Calculated properties

HNiS2 in Cmcm (on the lattice of HFeS2) was studied in DFT-LDA, where its electronic density of states near the Fermi level (within about 0.2 eV) equals 0.384 states/eV per atom. Within DFT (PBEsol), HfTiN2 in P3m1 (+0.5% uniaxial strain along [1-100]) is found to have an electronic density of states near the Fermi level (within about 0.4 eV) of 0.347 states/eV per atom, an energy difference ΔE with respect to the unstrained lattice of 0.295 meV atom⁻¹ and an axial stress under uniaxial loading (tensile positive) of 2.088 GPa. A two-dimensional (2D) nanosheet of HfSnS2Se2 (-3% uniaxial strain in its plane, at right angles to a shortest lattice vector) was studied in DFT (PBE), where its energy difference ΔE with respect to the unstrained lattice equals 6.111 meV atom⁻¹ and its uniaxial stress as force per unit width (positive for tension) equals -1.303 N/m. L21 Ni2MnGe was studied in PET-OMat-S (machine-learned potential), where its formation energy equals -0.24 eV per atom. YInGa2O6 in P-3m1 was studied in r2SCAN meta-GGA, where its elastic constant C13 equals 148.7 GPa, its elastic constant C33 equals 274.7 GPa, its elastic constant C44 equals 106.9 GPa, its Poisson's ratio (Hill) equals 0.315, its polycrystalline P-wave velocity equals 6.942 km/s and its v_t (polycrystal) equals 3.606 km/s. Within DFT (PBEsol), Nb2W2Mo in C2/m (-1% biaxial strain in the (001) plane) is found to have a cell volume per atom of 16.1 Å^3/atom. Within DFT (PBEsol), a two-dimensional (2D) nanosheet of NaSbBr4 is found to have an electron affinity (EA) of 4.72 eV. LaIrGe3 in I4mm (at 2 GPa) was studied in DFT (PBE), where its lowest zone-center optical phonon frequency (negative if imaginary) equals 90.83 1/cm. Cs2AgYCl6 in Fm-3m (-2% biaxial strain in the (001) plane) was studied in DFT (PBEsol), where its lowest zone-center optical phonon frequency (negative if imaginary) equals -33.96 1/cm, its mean high-frequency relative permittivity equals 3.361, its zero-frequency electronic refractive index (directional average) equals 1.833 and its birefringence Δn (n_e − n_o) equals -0.023. Within LDA+U, B2AsPO8 in I-4 (remark: doubtful) is found to have a m_h* (harmonic average over directions) of 4.029 m0. cattierite (CoS2) (spins ferromagnetic) was studied in DFT (PBEsol), where its cell volume per atom equals 13.1 Å^3/atom. Experimentally, CoS2 (Pa-3) has a volume of 14.16 Å³/atom (295 K, diffraction). HfSiC2 in Pmm2 was studied in DFT (PBE) (remark: doubtful), where its mean Fermi velocity ⟨v_F⟩ equals 5.881 10⁵ m/s. Within r2SCAN+rVV10, PdPt2Co3O6 in C2/m (at 16 GPa) is found to have a cell volume per atom of 9.6 Å^3/atom. Within DFT (PBEsol), InBr in Cmcm (on the lattice of InI) is found to have a mean nearest-neighbour (NN) spacing of 2.967 Å and an average of the 5 shortest interatomic distances from the Br site of 3.283 Å. Ba2AlNbO6 in P4/mmm (on the lattice of Pb2AlNbO6) was studied in DFT (PBE), where its G_Hill equals 118.5 GPa, its Hill-averaged Young's modulus equals 295.3 GPa, its elastic constant C11 equals 355.7 GPa, its elastic constant C12 equals 122.7 GPa and its elastic constant C13 equals 126.3 GPa. Within vdW-DF, Sc3YIn2Ga3As9 in P31m (remark: doubtful: it includes the strain energy of another functional's geometry) is found to have a formation energy of -0.47 eV per atom.